Calculated properties

GGA-PBE gives orthorhombic KNbO₃ [Amm2] (uniaxial strain ε = +1% along [100]) a lattice parameter a of 4.024 Å, a b of 5.767 Å, a unit-cell parameter c of 5.798 Å, a ρ_calc of 4.443 g cm⁻³, an average distance from each atom to its closest neighbor of 2.084 Å and a smallest first-neighbour distance of oxygen of 1.875 Å. In experiments on KNbO3 (perovskite, Amm2), a = 4.007 Å (on the paper's own axes). In experiments on unstrained KNbO3 (distorted perovskite, Amm2), the density is 4.62 g/cm³.
MACE-MPA-0 (machine-learned potential) predicts that monoclinic Ga₂Al₂As₃Sb [Pm] has an E_form of -0.3 eV/atom.
SevenNet-0 (machine-learned potential) gives tetragonal Pb₂SnHfO₆ [P4mm] a cell volume per atom of 14 Å3/atom.
GGA-PBE gives AlB2-type ZrB₂ an E_form of -1.0 eV/atom. Experimentally, it has a formation enthalpy of -323 kJ/mol, or -1.12 eV/atom (298 K).
LDA predicts that rhombohedral TiGe [R-3m] has a cell volume per atom of 18 Å3/atom.
GGA-PBE predicts that orthorhombic AgPt₂SbO₄ [Immm] has a density of electronic states g(E) within roughly 0.2 eV on either side of the Fermi level of 0.820 states/eV per atom.
CHGNet 0.3.0+D3(BJ) (machine-learned potential) predicts that hexagonal TiO₂ [P6₃/mmc] has a cell volume per atom of 25 Å3/atom. Measurements on TiO2 (P42/mnm) find a volume of 10.41 Å³/atom (diffraction).
LDA gives InAlO3 [R32] (remark: doubtful) a directionally averaged hole effective mass (harmonic mean) of 1.849 m0.
r²SCAN gives tetragonal Sr₂TiRuO₆ [P4/mmm] (at 4 gigapascals) (remark: doubtful) a DOS spin polarization near E_F of -86.78 % and a maximum local spin moment of 1.094 μ_B.
GGA-PBEsol gives Cd2Mg2S3Se [Cm] an average distance from the Mg site to its 4 nearest neighbors of 2.493 Å.
MACE-MPA-0 (machine-learned potential) gives Fe9PtNi2 [P4/mmm] a lowest q = 0 optical phonon frequency ν_opt (minus sign if imaginary) of 101.1 cm⁻¹.
HSE06 predicts that rhombohedral MoW₃S₈ [R3m] (-0.75% (0001) biaxial strain) has a calculated energy band gap of 1.5 eV. Measurements on Mo0.25W0.75S2 (R3m) find a band gap of 2.27 eV (nanostructure, 1 layer, 295 K, scanning tunnelling spectroscopy).
rSCAN gives a sheet of BiCl3 a calculated direct gap E_g,dir of 3.809 eV.
PBE0@PBE predicts that low-cristobalite AlPO₄ has a calculated energy band gap of 8.1 eV. Measurements on AlPO4 (phase not stated) find an optical gap of 8.1 eV.
HSE06@PBE predicts that GeSi2N4 [R3m] (+1.2% biaxial strain in the (11-20) plane) has a calculated energy band gap of 3.9 eV.
vdW-DF-C09 gives orthorhombic HfZrO₃S [Pmm2] an E_form of -3.1 eV/atom.
PBE+U predicts that K3CrGe2O7 [C2/c] has a lattice parameter a of 8.706 Å, a b of 18.05 Å, a unit-cell parameter c of 7.398 Å and a lattice parameter β (conventional cell) of 126.0 °.
RPBE predicts that tetragonal Pb₂SbF [P4/mmm] has an elastic constant C13 of 23.19 GPa, an elastic constant C33 of 50.14 GPa, an elastic constant C44 of 20.00 GPa, a ν_H of 0.294, a longitudinal wave speed c_L in a polycrystal of 2.922 km s⁻¹ and a polycrystalline transverse sound velocity of 1.578 km s⁻¹.
PET-MAD-S 1.6 (machine-learned potential) predicts that LaRu2Cd2B [P4/mmm] has an isotropic shear modulus μ (Hill approximation) of 55.18 GPa, a Young's modulus (Voigt–Reuss–Hill average) of 144.8 GPa, an elastic constant C11 of 240.7 GPa, an elastic constant C12 of 71.46 GPa, an elastic constant C13 of 88.80 GPa and an elastic constant C33 of 179.1 GPa.
GGA-PBE predicts that hexagonal ScRuP [P-62m] has a density of electronic states g(E) within roughly 0.2 eV on either side of the Fermi level of 0.326 states/eV per atom.
SCAN predicts that rhombohedral ScBi₂AlO₆ [R3] (+1% (0001) biaxial strain) has a cell volume per atom of 12 Å3/atom.
GGA-PBEsol gives monoclinic Sr₂ZrRuO₆ [C2/m] (uniaxial strain ε = +0.75% along [100]) a cell volume per atom of 13 Å3/atom.
GGA-PBEsol gives In3GaSbAs3 [Pmm2] (+2% biaxial strain in the (001) plane) a total energy per atom referenced to zero strain of 4.972 meV atom⁻¹ and a half-trace of the in-plane stress tensor (compression negative) of 1.356 GPa.
optB88-vdW gives a freestanding sheet of NiFePBr (uniaxial strain of +0.8% in the sheet plane, transverse to the shortest primitive vector) a density of electronic states g(E) within roughly 0.2 eV on either side of the Fermi level of 0.629 states/eV per atom.